DFT results

formula; space group; method; volume per atom [A^3/atom]; experiment
Zr4V8W4C5N3; Fmm2, orthorhombic; MACE-MPA-0 (machine-learned potential); 12.4; -
CuRu2PtZn; C2/c, monoclinic; r2SCAN meta-GGA; 13.6; -
Ca3ZnPS2Cl; Immm, orthorhombic; r2SCAN meta-GGA; 22.4; -
Sc4AsS2; Cmcm, orthorhombic; r2SCAN meta-GGA; 19.3; -
ZrVMoGa4; I-4m2; DFT (PBEsol); 15.4; -
Ba2PtCuZn6; R-3m; PET-OMat-S (machine-learned potential); 22.7; -
Y3Cu4Zn2; C2/m, monoclinic; r2SCAN meta-GGA; 18.6; -
Zr3Pt2PdZn3; P-62m, hexagonal; MACE-MPA-0 (machine-learned potential); 17.8; -
ordered Y2PTe0.5Se0.5; C2/m, monoclinic; DFT (PBEsol); 23.9; -
Rb3KIn4Sb4H4; R3m; r2SCAN meta-GGA; 30.5; -
PdAuAg; C2, monoclinic; DFT (PBEsol); 15.9; -
FePd8CuNi; Cm, monoclinic; r2SCAN meta-GGA; 14.2; -
ordered Mg0.4Cd0.6Se0.2Te0.8; R3m, rhombohedral; MACE-MPA-0 (machine-learned potential); 34.5; -
ordered Mg0.75Zn0.25Se0.75Te0.25; Pm, monoclinic; DFT (PBEsol); 26.7; -
Ga4AlP3As2; R3m; DFT (PBEsol); 21.2; -
Cu2SnSeTe2; Cmc21; DFT (PBEsol); 26.3; -
Pt2Pd8MgInGe2; I4/mmm, tetragonal; DFT (PBEsol); 15.7; -
Sc4MgZnGa2; P4/mmm; DFT (PBEsol); 18.8; -
Sc2TiB6; P6/mmm, hexagonal; r2SCAN+D3(BJ)-ATM; 9.4; -
Ba3SrCa2Pd3Ag3; C2, monoclinic; r2SCAN meta-GGA; 29.8; -
ordered Cs1.5K0.5H2SSe; P1, triclinic; r2SCAN meta-GGA; 31.0; -
BaPdSeS; P2_1/m, monoclinic; optPBE-vdW; 27.5; -
CaF2 (calcium fluoride); P4_2/mnm, tetragonal; DFT (PBEsol); 15.7; CaF2 (Fm-3m): volume 13.50 Å³/atom (100 K, diffraction)
Ti4Ni2Al5; P2/m, monoclinic; DFT (PBEsol); 15.1; -
RbK3Te2Br8I4; Pm; HSE06 hybrid DFT; 39.9; -
Na2NiO3; C2/m, monoclinic; MS-PBEl; 10.4; -
CuAgZnSnS4; P21; PET-OMat-S (machine-learned potential); 22.0; -
SrPdGa4; Cmcm, orthorhombic; PET-OMat-S (machine-learned potential); 20.4; -
MgCdPbHgSe4; I-4; HSE06 hybrid DFT; 30.9; -
AgCuAlInTe4; I-4, tetragonal; DFT-LDA; 28.6; -
C14 ZrV2; -; DFT (PBEsol); 15.9; ZrV2 (Fd-3m): volume 17.09 Å³/atom (diffraction)
Rb2KTaNb2O9; P3m1, trigonal; DFT (PBEsol); 13.1; -